{"compound": "Na3As", "space_group": "Fm-3m, cubic", "method": "DFT-r2SCAN", "remark": "without LO-TO splitting", "top optical phonon [cm-1]": 184}
{"compound": "PtKCsF6", "space_group": "F-43m, cubic", "method": "DFT-PBEsol", "remark": "without LO-TO splitting", "top optical phonon [cm-1]": 571}
{"compound": "TaHf6B7", "space_group": "C2/m, monoclinic", "method": "PET-OMat-S (machine-learned potential)", "remark": "without LO-TO splitting", "top optical phonon [cm-1]": 570}
{"compound": "Ca4PI5", "space_group": "I4/mmm, tetragonal", "method": "PET-OMAD-S+D3(BJ) (machine-learned potential)", "remark": "without LO-TO splitting", "top optical phonon [cm-1]": 335}
{"compound": "Co2Zr2PSb", "space_group": "R3m, rhombohedral", "method": "DFT-PBE", "remark": "without LO-TO splitting", "top optical phonon [cm-1]": 286}
{"compound": "K2Se3", "space_group": "Cmc2_1, orthorhombic", "system": "biaxial ε_∥ = -1%, (010) plane", "method": "DFT (LDA)", "remark": "without LO-TO splitting", "top optical phonon [cm-1]": 235}
{"compound": "LaYS3", "space_group": "P3m1", "system": "-0.5% uniaxial strain along [11-20]", "method": "DFT-PBEsol", "remark": "without LO-TO splitting", "top optical phonon [cm-1]": 290}
{"compound": "Al4P3Sb", "space_group": "Cm, monoclinic", "method": "GFN1-xTB (tight binding)", "remark": "without LO-TO splitting", "top optical phonon [cm-1]": 421}
{"compound": "B1 SiC", "system": "ε_[111] = +1.2%, uniaxial", "method": "PET-OMat-S (machine-learned potential)", "remark": "without LO-TO splitting", "top optical phonon [cm-1]": 401, "experiment": "unstrained SiC (3-layer polytype, F-43m): highest zone-centre phonon 795 cm⁻¹ (Raman)"}
{"compound": "Ag3Cl2F", "space_group": "I4/mmm, tetragonal", "method": "DFT-PBEsol", "remark": "without LO-TO splitting", "top optical phonon [cm-1]": 283}
{"compound": "GaInSeTe", "space_group": "R3m, rhombohedral", "system": "biaxial ε_∥ = +1%, (0001) plane", "method": "PET-OMAD-S+D3(BJ) (machine-learned potential)", "remark": "without LO-TO splitting", "top optical phonon [cm-1]": 246}
{"compound": "ZnMgO2", "space_group": "P-4m2, tetragonal", "system": "under +1.8% shear between [110] and [001]", "method": "DFT-PBEsol", "remark": "without LO-TO splitting", "top optical phonon [cm-1]": 603}
{"compound": "Hf2Zr3VN6", "space_group": "C2", "method": "MACE-MPA-0 (machine-learned potential)", "remark": "without LO-TO splitting", "top optical phonon [cm-1]": 499}
{"compound": "LiAgCl2", "space_group": "P4/mmm", "method": "DFT-PBEsol", "remark": "without LO-TO splitting", "top optical phonon [cm-1]": 208}
{"compound": "Sc2SnTe4", "space_group": "R-3m, rhombohedral", "method": "r2SCAN+rVV10", "remark": "without LO-TO splitting", "top optical phonon [cm-1]": 242}
{"compound": "Hg4S3Se", "space_group": "P3m1", "method": "DFT-PBE", "remark": "without LO-TO splitting", "top optical phonon [cm-1]": 257}
{"compound": "zinc blende AlP", "system": "biaxial ε_∥ = +0.8%, (001) plane", "method": "PBE+D3(BJ)", "remark": "without LO-TO splitting", "top optical phonon [cm-1]": 444, "experiment": "unstrained AlP (F-43m): zone-centre TO phonon 54.3 meV"}
{"compound": "HfSnS2Se2", "space_group": "P3m1", "system": "-2.25% uniaxial strain along [11-20]", "method": "SevenNet-l3i5+D3(BJ) (machine-learned potential)", "remark": "without LO-TO splitting", "top optical phonon [cm-1]": 320}
{"compound": "CdMgS2", "space_group": "P3m1, trigonal", "system": "uniaxial ε_[11-20] = -3%, ε_⊥ = 0", "method": "DFT-PBEsol", "remark": "without LO-TO splitting", "top optical phonon [cm-1]": 351}
{"compound": "Hg2Zn2SeTe3", "space_group": "Pm, monoclinic", "method": "Stillinger-Weber (force field)", "remark": "without LO-TO splitting", "top optical phonon [cm-1]": 282}
{"compound": "Al4P2AsSb", "space_group": "Amm2", "method": "DFT-PBE", "remark": "without LO-TO splitting", "top optical phonon [cm-1]": 401}
{"compound": "HfTi2NbSi4", "space_group": "Pmmm", "method": "DFT-PBE", "remark": "without LO-TO splitting", "top optical phonon [cm-1]": 373}
{"compound": "AlGaIn2Sb4", "space_group": "P3m1, trigonal", "system": "biaxial ε_∥ = +1.2%, (0001) plane", "method": "PET-MAD-S 1.6 (machine-learned potential)", "remark": "without LO-TO splitting", "top optical phonon [cm-1]": 312}
{"compound": "In2PAs", "space_group": "P-4m2, tetragonal", "method": "DFT-PBE", "remark": "without LO-TO splitting", "top optical phonon [cm-1]": 281}
{"compound": "AgLiClBr", "space_group": "P4/mmm, tetragonal", "method": "PBE+D3", "remark": "without LO-TO splitting", "top optical phonon [cm-1]": 164}
{"compound": "Cu2BaS2", "space_group": "I4/mmm, tetragonal", "system": "uniaxial ε_[100] = +2%, ε_⊥ = 0", "method": "PET-MAD-S 1.6 (machine-learned potential)", "remark": "without LO-TO splitting", "top optical phonon [cm-1]": 287}
{"compound": "zinc blende SiGe", "system": "biaxial ε_∥ = +2.4%, (110) plane", "method": "DFT-r2SCAN", "remark": "without LO-TO splitting", "top optical phonon [cm-1]": 408, "experiment": "Si0.5Ge0.5 (diamond-type random alloy, Fd-3m): highest zone-centre phonon 490 cm⁻¹ (film, 300 K, Raman scattering)"}
{"compound": "SnNbPb2O6", "space_group": "Fm-3m, cubic", "method": "MACE-MPA-0 (machine-learned potential)", "remark": "without LO-TO splitting", "top optical phonon [cm-1]": 579}
{"compound": "rock-salt AgCl", "space_group": "Fm-3m", "system": "+1.5% uniaxial strain along [001]", "method": "DFT-r2SCAN", "remark": "without LO-TO splitting", "top optical phonon [cm-1]": 122, "experiment": "unstrained AgCl (Fm-3m): highest zone-centre phonon 119 cm⁻¹ (25 K, far-infrared reflection)"}
{"compound": "SnZrS4", "system": "2D form, uniaxial ΔL/L_0 = +1.5% along the in-plane direction orthogonal to a shortest lattice vector", "method": "DFT-PBEsol", "remark": "without LO-TO splitting", "top optical phonon [cm-1]": 343}
{"compound": "Ga2InAs3", "space_group": "I-4m2, tetragonal", "system": "(001)-plane biaxial strain: +1.6%, cell clamped out of plane", "method": "DFT-PBEsol", "remark": "without LO-TO splitting", "top optical phonon [cm-1]": 241}
{"compound": "ZnSiN2", "space_group": "R3m, rhombohedral", "system": "under 9 GPa", "method": "PBE+D3(BJ)", "remark": "without LO-TO splitting", "top optical phonon [cm-1]": 1047}